Simulation summary

| Formula | Symmetry | System | Functional | Remark | Net moment [μB per atom] | expt. |
|---|---|---|---|---|---|---|
| BaPbRu2O6 | #121 | - | PBE | - | 0.33 | - |
| NiPS3 | - | 2D sheet | PBEsol | not the ground state | 0.35 | - |
| CrNbS2O10 | #75 | uniaxial strain ∥ [100]: +3% | PBEsol | - | 0.19 | - |
| Fe2Ti2O7 | #12 | - | r²SCAN | - | 0.00 | - |
| Sr5Mn2CrO10 | #139 | - | r²SCAN | - | 0.16 | - |
| Rb6Ni2O5 | #136 | - | r²SCAN | - | 0.00 | - |
| CoPd2Ni | P3m1 | - | r²SCAN | - | 0.84 | - |
| hcp Co | - | - | LDA (VWN) | - | 1.53 | saturation moment per atom = 1.72 μB (single crystal, Magnetization curves down to 2.4 K) |
| low-temperature orthorhombic La2NiO4 | - | - | r²SCAN | - | 0.00 | - |
| Fe2PdZn | P4/mmm | - | rVV10 | not the ground state | 0.00 | - |
| Eu3Pt7B2 | #166 | - | PBE+U | - | 1.76 | - |
| FeCuSi2 | #31 | - | rSCAN | - | 0.25 | - |
| Ag2MnSn | #225 | cell parameters taken from Ni2MnSn | TPSS | - | 0.90 | - |
| Mn2Te3O8 | C2/c | - | PBE+U | - | 0.00 | - |
| LuCrO3 | #62 | under 6 GPa | PBE0 | not the ground state | 0.60 | - |
| WMoCo6 | #187 | +1.8% shear, axes [1-100] and [0001] | PBEsol | - | 0.19 | - |